Calculated properties

At the linear response in PBEsol level, Ca2IrAl in R3m shows an electron-phonon coupling strength of 0.49.
At the linear response in PBEsol level, L12 LaPd3 in Pm-3m shows an electron-phonon coupling strength of 0.12.
At the linear response in PBEsol level, Ra3Au in R-3c, No. 167 shows an electron-phonon coupling strength of 0.16.
At the linear response in PBEsol level, CoTe2 in P-3m1 shows an electron-phonon coupling strength of 0.48.
At the linear response in PBEsol level, LiNiAl5 in P4/mmm, No. 123 shows an electron-phonon coupling strength of 0.34.
At the linear response in r2SCAN level, Th2ReTc2Al in Cmcm, No. 63 shows an electron-phonon coupling strength of 0.74.
According to linear response in r2SCAN, LaAgCd in P-62m, No. 189 has an electron-phonon coupling strength of 0.80.
According to linear response in r2SCAN, NaScRhH6 in F-43m has an electron-phonon coupling strength of 0.46.
According to linear response in PBEsol, Lu2RuHg in P4/mmm, No. 123 has an electron-phonon coupling strength of 0.33.
At the linear response in r2SCAN level, La3SnC in Pm-3m shows an electron-phonon coupling strength of 0.79.
At the linear response in PBEsol level, BaSn in Cmcm, No. 63 shows an electron-phonon coupling strength of 0.19.
According to linear response in PBEsol, Lu2ZrSb2 in P4/nmm has an electron-phonon coupling strength of 0.28.
At the linear response in r2SCAN level, YRh2 in Fd-3m, No. 227 shows an electron-phonon coupling strength of 0.29.
According to linear response in PBEsol, rock-salt NbC in Fm-3m has an electron-phonon coupling strength of 0.79. Experiment gives it an electron–phonon coupling constant of 0.848 (rocksalt, single crystal, by McMillan's formula, resistivity and susceptibility with McMillan equation).
At the linear response in PBEsol level, CuTiS2 in R3m, No. 160 shows an electron-phonon coupling strength of 0.63.
At the linear response in PBEsol level, BaSrAu2Sb2 in P-6m2, No. 187 shows an electron-phonon coupling strength of 0.17.
According to linear response in PBEsol, LaCoSi3 in I4mm, No. 107 has an electron-phonon coupling strength of 0.36.
At the linear response in PBEsol level, LiNbRu2 in Fm-3m, No. 225 shows an electron-phonon coupling strength of 0.82.
According to linear response in PBEsol, Tc2Pt in R-3m has an electron-phonon coupling strength of 0.37.
At the linear response in r2SCAN level, Li3In in Fm-3m shows an electron-phonon coupling strength of 0.56.
At the linear response in PBEsol level, SrCuSn2Ge in I4mm, No. 107 shows an electron-phonon coupling strength of 0.34.
At the linear response in PBEsol level, KB6 in Pm-3m, No. 221 shows an electron-phonon coupling strength of 0.31.
According to linear response in PBEsol, LaThBeSi3 in Pmm2, No. 25 has an electron-phonon coupling strength of 0.32.
According to linear response in PBEsol, MgZrHg6 in Fm-3m, No. 225 has an electron-phonon coupling strength of 0.57.
According to linear response in PBEsol, WC-type OsB has an electron-phonon coupling strength of 0.30.
According to linear response in PBEsol, rock-salt InSe in Fm-3m has an electron-phonon coupling strength of 1.18.
At the linear response in r2SCAN level, TiSi2-type TiGe2 shows an electron-phonon coupling strength of 0.30.
According to linear response in PBEsol, TiAl in Cmcm has an electron-phonon coupling strength of 0.56.
At the linear response in PBEsol level, Pt3PbP in P4mm shows an electron-phonon coupling strength of 0.98.
According to linear response in PBEsol, ScTiCN in R3m has an electron-phonon coupling strength of 0.24.
At the linear response in PBEsol level, Ti2RuIr in Fm-3m, No. 225 shows an electron-phonon coupling strength of 1.32.
According to linear response in PBEsol, KRh6Sb4 in P-6m2, No. 187 has an electron-phonon coupling strength of 0.36.